Calculated properties

hexagonal HfB2 by PW91 -> density of states within about 0.2 eV of the Fermi level 0.102 states/eV per atom
ceria (CeO2) (Fm-3m), ε_biax = -2% in the (001) plane by r2SCAN (remark: without LO-TO splitting) -> top optical phonon 470 cm⁻¹ [measured: unstrained CeO2 (cubic fluorite, Fm-3m): highest zone-centre phonon 464 cm⁻¹ (ceramic, 300 K, Raman scattering)]
Pt2Ga3 (P-3m1), ε_biax = +0.75% in the (0001) plane by PBEsol -> lattice constant a 4.275 Å, lattice constant c 5.178 Å, density 12.14 g/cm³, mean distance to the nearest neighbour 2.521 Å, shortest distance from Ga to its first shell of neighbours 2.500 Å, longest distance from Ga to its first shell of neighbours 3.082 Å [measured: unstrained Pt2Ga3 (D5_13, P-3m1): a = 4.22, c = 5.17 Å]
TiSiO4 (I-4m2), uniaxial strain ∥ [110]: +1.2% by PBEsol -> lowest optical phonon at the zone centre (negative if imaginary) 240.6 cm⁻¹, mean lattice thermal conductivity at 300 K 21.91 W/(m K), lattice thermal conductivity across the c axis at 300 K 21.88 W/(m K), lattice thermal conductivity along the c axis at 300 K 21.95 W/(m K), mean lattice thermal conductivity at 300 K with a single isotope of each element 22.04 W/(m K)
Cu2O (Pn-3m), +1% biaxial strain in the (001) plane, other dimensions held by MS2 -> theoretical smallest direct gap 0.656 eV [measured: unstrained Cu2O (Pn-3m): band gap 2.17 eV (0 K)]
TiAgCuAl (P4mm) by MACE-MPA-0 (machine-learned potential) -> bulk modulus 121 GPa
alpha-quartz SiO2 (P3121) by Vashishta (force field) -> volume 12.6 Å³ per atom [measured: volume 12.62 Å³/atom (diffraction)]
Y2AlN3 (P-3m1) by PBE -> volume 12.7 Å³ per atom